Simulation summary

| crystal | symmetry | system | functional | remark | heat of formation [eV/atom] | measured |
|---|---|---|---|---|---|---|
| trigonal InBi4Te7 | P-3m1, No. 164 | - | rVV10 | - | -0.23 | - |
| rhombohedral ordered Ga0.4Al0.6 | R-3m, No. 166 | - | vdW-DF-C09 | doubtful: it includes the strain energy of another functional's geometry | 0.02 | - |
| trigonal Nb2Mo6CN7 | P3m1, No. 156 | - | r2SCAN+rVV10 | doubtful: it includes the strain energy of another functional's geometry | -0.72 | - |
| orthorhombic FrLi2As | Pmmn, No. 59 | - | HSE06 | - | -0.63 | - |
| tetragonal BeCdSnSiP4 | I-4, No. 82 | - | HSE06 | - | -0.21 | - |
| Hf3Co2Ga4 | P-6 | - | r²SCAN | - | -0.54 | - |
| tetragonal Hf5ScRu4Ni2 | I4/mmm, No. 139 | - | r²SCAN | - | -0.68 | - |
| V3N5 | Cmcm | - | MACE-MPA-0 (machine-learned potential) | - | -0.55 | - |
| cubic Fe6GaGe | Fm-3m, No. 225 | - | vdW-DF-cx | - | -0.14 | - |
| cubic ScIrBi | F-43m, No. 216 | - | PET-OMAD-S (machine-learned potential) | - | -0.59 | - |
| tetragonal Sc5PtIn4 | P4/mmm, No. 123 | - | PBEsol | - | -0.64 | - |
| tetragonal ordered Mg0.5Cd0.5Se | I-42d, No. 122 | - | PBEsol | - | -0.89 | - |
| LaAu2Zn2 | I4/mmm | - | r²SCAN | - | -0.62 | - |
| monoclinic Ga2Al3PSb3As | C2, No. 5 | - | HSE06 | - | -0.35 | - |
| BaCa3Sb2O | I4mm | - | MACE-MPA-0 (machine-learned potential) | - | -1.67 | - |
| rhombohedral TaMo6 | R-3m, No. 166 | - | BEEF-vdW | doubtful: it includes the strain energy of another functional's geometry | -0.07 | - |
| La8AsP3Se4 | C2 | - | optPBE-vdW | doubtful: it includes the strain energy of another functional's geometry | -1.91 | - |
| orthorhombic ordered Mg0.5Zn0.5Te | Pmn2_1, No. 31 | - | PBEsol | - | -0.60 | - |
| monoclinic TaSn2S2Se4 | C2/m, No. 12 | - | rev-vdW-DF2 | - | -0.52 | - |
| monoclinic Pt2Pd2Sn | C2/m, No. 12 | - | HSE06 | doubtful: it includes the strain energy of another functional's geometry | -0.47 | - |
| tetragonal Pt8Ga | I4/mmm, No. 139 | - | r2SCAN+SOC | doubtful: it includes the strain energy of another functional's geometry | -0.18 | - |
| V3W3Cr2 | Immm | - | r²SCAN | - | 0.00 | - |
| tetragonal ZrTi2Fe2Cu | I4mm, No. 107 | - | PET-OMat-S (machine-learned potential) | - | -0.23 | - |
| orthorhombic ZnSiSbAs | I2_12_12_1, No. 24 | - | PBEsol | - | -0.03 | - |
| BaPd2Ag4 | I4/mmm | - | r2SCAN+SOC | doubtful: it includes the strain energy of another functional's geometry | -0.20 | - |
| hexagonal Y8Ni | P-62m, No. 189 | - | HSE06 | - | -0.09 | - |
| NbCoTe2 | Cmce | sheet, 1 layer | r2SCAN+D3(BJ) | - | -0.26 | - |
| trigonal GeBiTe3 | P-31m, No. 162 | - | PET-MAD-S 1.6+D3(BJ) (machine-learned potential) | - | -0.22 | - |
| tetragonal VW | P4/nmm, No. 129 | - | HSE06 | doubtful: it includes the strain energy of another functional's geometry | -0.07 | - |
| trigonal CeTi2O6 | P-31m, No. 162 | - | HSE06 | - | -3.34 | CeTi2O6 (C2/m): formation enthalpy = -2949 kJ/mol (298 K, oxide melt drop solution calorimetry) |
| tetragonal SrIr2Si2 | P4/nmm, No. 129 | - | MACE-MPA-0 (machine-learned potential) | - | -0.81 | - |
| orthorhombic PdAu2Al6 | Immm, No. 71 | - | PET-MAD-S 1.6 (machine-learned potential) | - | -0.53 | - |